Simulation summary

formula	symmetry	case	method	remark	result	expt.
Hf2MoVN2	Pm	-	HSE06	-	density of states N(E) averaged over approximately EF ± 0.2 eV 0.404 states/eV per atom	-
Ca2Ir3Si	R-3m	-	r2SCAN	-	electron-phonon resistivity at 300 K 71.8 μΩ·cm	-
Fe2Co3Si	P-3m1	-	TM	-	density of states N(E) averaged over approximately EF ± 0.2 eV 0.665 states/eV per atom; degree of spin polarisation around EF -48.59 %; highest spin magnetic moment among all atomic sites 2.823 μB	-
KNaLi2Se2	P4mm	-	HSE06	-	V/N 22.4 Å^3/atom	-
Au2AgSn2	P3m1	on the lattice of Pd2AgSn2	PBEsol	-	calculated band gap 0.00 eV	-
beta-cristobalite-type GeO2	I-42d	+3% biaxial strain in the (001) plane, other dimensions held	TASK	-	calculated band gap 5.71 eV	unstrained GeO2 (rutile, P42/mnm): band gap 4.68 eV
GdCuO2	P63/mmc	P = 4.5 GPa	r2SCAN	-	lowest ω_opt(Γ) (< 0 if imaginary) 21.69 1/cm	-
LuGaB2O6	R-3	-	PBEsol	-	bulk modulus B 177 GPa	-
yttrium monoaluminate (YAlO3)	R-3	-	LDA	doubtful	average electron effective mass 2.00 m0	-
LiCd2InSe4	I-42m	-	AM05	-	V/N 27.5 Å^3/atom	-
SrInAlTeSe3	Aem2	-	PBEsol	doubtful	harmonic mean of the directional hole effective masses 0.790 m0	-
Hf2SnS4Se2	P-3m1	+3.6% shear, axes [0001] and [1-100]	SCAN+rVV10	-	strain energy Es 0.525 meV per atom; shear stress σs 0.200 GPa	-
Ti2RuAl5	Cmmm	-	PET-MAD-S 1.6 (machine-learned potential)	-	Hill shear modulus 74.32 GPa; modulus of elasticity (Hill average) 185.0 GPa; Poisson's ratio νH in the Hill approximation 0.244; aggregate compressional wave velocity VP 6.921 km/s; shear sound speed (polycrystalline) 4.025 km/s; elastic Debye temperature θD 539.0 K	-
ordered Cs0.5Li0.5Br	P4/mmm	-	AM05	-	V/N 39.1 Å^3/atom	-
chalcopyrite copper indium ditelluride	-	-	PBEsol	-	lowest ω_opt(Γ) (< 0 if imaginary) 48.09 1/cm; mean κ_lat (T = 300 K) 8.403 W/(m·K); κL (⊥ c, 300 K) 8.517 W/(m·K); c-axis κ_lat at room temperature 8.177 W/(m·K); isotropic average of the lattice thermal conductivity tensor at room temperature in the absence of isotopic disorder 8.530 W/(m·K)	thermal conductivity 6.12 W/(m K) (polycrystal, 295 K, laser flash), thermal conductivity 4.9 W/(m K) (chalcopyrite, 300 K)
lanthanum sesquioxide (La2O3)	Pnma	-	PBEsol	-	ΔEf -3.39 eV per atom	La2O3 (A-type hexagonal, P-3m1): formation enthalpy -1793.7 kJ/mol